## SnSi4C3Ge2 (space group Imm2)
r2SCAN+rVV10 results
average volume per atom: 16 Å³ per atom

## V5Mo4 (space group I4/mmm)
r2SCAN+D3(BJ)-ATM results
average volume per atom: 14 Å³ per atom

## Nb8MnReMo2 (space group C2/m)
r2SCAN results
average volume per atom: 17 Å³ per atom

## K2Cd2STeSe (space group Cm)
PBEsol results
average volume per atom: 31 Å³ per atom

## Ga2Se2Te (space group I4_1md)
PET-MAD-S 1.6 (machine-learned potential) results
average volume per atom: 29 Å³ per atom
experiment: volume 28.26 Å³/atom (diffraction)

## BaPbHfZrO6 (space group Cm)
HSE06 results
average volume per atom: 15 Å³ per atom

## Rb2LiCrI6 (space group P-3m1)
PET-OMat-S (machine-learned potential) results
average volume per atom: 41 Å³ per atom

## MgZn2O3 (space group Cc)
PBEsol results
average volume per atom: 12 Å³ per atom

## AlCl3 (space group R-3)
HSE06+D3 results
average volume per atom: 23 Å³ per atom
experiment: AlCl3 (C2/m): volume 22.09 Å³/atom (diffraction)

## MgHgS2 (space group Pmc2_1)
HSE06 results
average volume per atom: 24 Å³ per atom

## SrAu2SnSe4 (space group I222)
PBEsol results
average volume per atom: 27 Å³ per atom

## Rb2PdF6 (space group Fm-3m)
PBEsol results
average volume per atom: 17 Å³ per atom
experiment: volume 17.48 Å³/atom (diffraction)

## CaMgN12 (space group F222)
PBEsol results
average volume per atom: 12 Å³ per atom

## Cd5STe3Se (space group Cm)
r2SCAN results
average volume per atom: 26 Å³ per atom

## Co2PtNi3 (space group Amm2)
r2SCAN results
average volume per atom: 12 Å³ per atom

## Zn2HfSiO6 (space group R3)
HSE06 results
average volume per atom: 10 Å³ per atom